Simulation summary

* lithium fluoride (LiF) (#225): BEEF-vdW lattice constant a 4.087 Å; vs experiment: a = 4.03 Å (298 K, x-ray diffraction)
* Ce15B8N25 (#167): PBEsol formation energy per atom -1.50 eV per atom
* CsCl-type ScPt: RPBE cell volume per atom 18.5 A^3/atom; vs experiment: volume = 17.48 Å³/atom (diffraction)
* zirconium tin carbide MAX phase: BLYP isotropic modulus of rigidity 70.5 GPa, orientation-averaged Young's modulus 176 GPa, ν (polycrystalline) 0.245, c11 207 GPa, c12 66.2 GPa, c13 70.1 GPa; vs experiment: Young's modulus = 178 GPa
* FeSi-type OsSi (P213): r²SCAN, corrected for spin-orbit coupling formation energy per atom -0.34 eV per atom; vs experiment: formation enthalpy = -65.2 kJ/mol (298 K)
* CsSmGeSe4 (P212121): PBE formation energy per atom -1.17 eV per atom
* orthorhombic lanthanum rhodate, on the r2SCAN structure: r²SCAN0 calculated min. direct gap 3.20 eV; vs experiment: band gap = 1.6 eV
* InPS4 (I-4), on the r2SCAN structure: r²SCAN with independent particles and HSE06's gap, where absorption reaches 1 per μm (remark: by direct transitions alone, 0.15 eV above the indirect gap) calculated optical bandgap 3.65 eV; vs experiment: band gap = 3.44 eV
* Cu12Sb4S13 (#217): BEEF-vdW net spin moment 0.06 μB/atom
* KIO4 (I41/a): LDA electronic dielectric constant 3.10
* lithium tungsten oxide-I: HSE06, corrected for spin-orbit coupling calculated band gap 6.86 eV; vs experiment: optical gap = 3.5 eV (indirect allowed Tauc fit, UV-Vis Kubelka-Munk Tauc plot)
* K2Mg(CO3)2 (R-3m): LDA formation energy per atom -2.20 eV per atom